{"formula": "As₃Cu₈Sb", "sg": "Amm2", "xc": "r²SCAN", "unit-cell edge length a [angstrom]": 3.822, "length of lattice vector b [angstrom]": 7.696, "c-axis length [angstrom]": 11.87, "theoretical density [g/cm^3]": 8.129, "avg. NN distance rNN [angstrom]": 2.488, "minimum first-shell coordination distance d_min of Cu [angstrom]": 2.460}
{"formula": "AlCu₂GaO₄", "sg": "Imm2", "case": "under biaxial strain of +1% in the (001) plane", "xc": "r²SCAN", "unit-cell edge length a [angstrom]": 2.935, "length of lattice vector b [angstrom]": 23.00, "c-axis length [angstrom]": 5.017, "theoretical density [g/cm^3]": 5.643, "avg. NN distance rNN [angstrom]": 1.895, "minimum first-shell coordination distance d_min of Cu [angstrom]": 1.875}
{"formula": "HfZr3N4", "sg": "P4/mmm", "xc": "PBE", "unit-cell edge length a [angstrom]": 3.241, "c-axis length [angstrom]": 9.156, "theoretical density [g/cm^3]": 8.776, "avg. NN distance rNN [angstrom]": 2.273, "minimum first-shell coordination distance d_min of Hf [angstrom]": 2.257, "maximum first-shell bond length around hafnium [angstrom]": 2.292}
{"formula": "clinopyroxene CaMgO₆Si₂", "case": "under biaxial strain of -1% in the (001) plane", "xc": "LDA", "unit-cell edge length a [angstrom]": 9.578, "length of lattice vector b [angstrom]": 8.682, "c-axis length [angstrom]": 5.226, "theoretical density [g/cm^3]": 3.432, "avg. NN distance rNN [angstrom]": 1.720, "minimum first-shell coordination distance d_min of Ca [angstrom]": 2.302, "experimental value": "CaMgO6Si2 (C2/c): a = 9.743, b = 8.923, c = 5.251 Å (on the paper's own axes); unstrained CaMgO6Si2 (diopside, C2/c): density 3.3 g/cm³ (specific gravity)"}